r2SCAN-L predicts that Na2Y2S2TeSe [Amm2, orthorhombic] has a volume per atom of 25 Å³/atom. MACE-MPA-0 (machine-learned potential) gives RuSi [Pnma, orthorhombic] a volume per atom of 14 Å³/atom. r2SCAN predicts that KTl2InBr4 [P2/m] has a volume per atom of 37 Å³/atom. r2SCAN+rVV10 gives Mn3N [P6322, hexagonal] (remark: not the ground state) a volume per atom of 11 Å³/atom. r2SCAN+SOC gives BiIn2Au2Sb [P-4m2, tetragonal] ((001) plane strained biaxially by +3%) a volume per atom of 26 Å³/atom. HSE06 gives vacancy-ordered double perovskite TiCs2Br6 a volume per atom of 37 Å³/atom. When unstrained WN (P-6m2) is measured, the volume is 10.23 Å³/atom (diffraction). LDA gives delta-WN [P-6m2, hexagonal] ((10-10) plane strained biaxially by -1%) a volume per atom of 10 Å³/atom. PBEsol gives Al4AsSbBi2 [P2/m, monoclinic] a volume per atom of 23 Å³/atom. mBEEF gives AuAgRb2S2 [P-6m2, hexagonal] a volume per atom of 28 Å³/atom. PBEsol predicts that Y2H2O2SeS [Pm] has a volume per atom of 17 Å³/atom. GFN1-xTB (tight binding) predicts that B4N3P [Cm, monoclinic] ((001) plane strained biaxially by -0.5%) has a volume per atom of 7 Å³/atom. r2SCAN+rVV10 gives ScGeSbSe4 [R3m] a volume per atom of 25 Å³/atom. HSE06 gives AlPd2Mg [P4/mmm, tetragonal] a volume per atom of 15 Å³/atom. PET-MAD-S 1.6+D3(BJ) (machine-learned potential) predicts that Cs2CaH2F2 [I4/mmm] (at 4 GPa) has a volume per atom of 20 Å³/atom. optB88-vdW gives GaCdSbTe [R3m, rhombohedral] ((0001) plane strained biaxially by +2.25%) a volume per atom of 35 Å³/atom. PBEsol predicts that ScY2AlN4 [R-3m] has a volume per atom of 12 Å³/atom.